compound & space group & system & method & result & measured \\
\hline
strontium zirconium oxide (SrZrO$_{3}$) & P4mm & - & MACE-MPA-0 (machine-learned potential) & formation energy per atom -3.36 eV per atom & SrZrO3 (orthorhombic perovskite, Pnma): formation enthalpy = -3.664 eV/atom (powder, 298.15 K, emf third-law analysis combined with binary oxide data) \\
germanium monoselenide (GeSe) & - & freestanding sheet & PBE & calculated energy band gap 0.89 eV & - \\
Ge$_{3}$Ti$_{2}$V$_{3}$ & P6$_{3}$/mcm & - & PBEsol & D(E) averaged from about 0.4 eV below to about 0.4 eV above E$_{F}$ 0.914 states/eV per atom; spin polarisation in the vicinity of the Fermi level 11.24 %; highest spin moment of any atom 0.695 μ_B & - \\
Er2CuAl3 & R-3m & ε_[0001] = -0.8%, uniaxial & LDA & D(E) averaged from about 0.2 eV below to about 0.2 eV above E$_{F}$ 3.922 states/eV per atom; spin polarisation in the vicinity of the Fermi level -86.99 %; highest spin moment of any atom 2.401 μ_B; energy difference ΔE with respect to the unstrained lattice 0.553 meV/atom; uniaxial stress σ (positive in tension) -0.992 GPa & - \\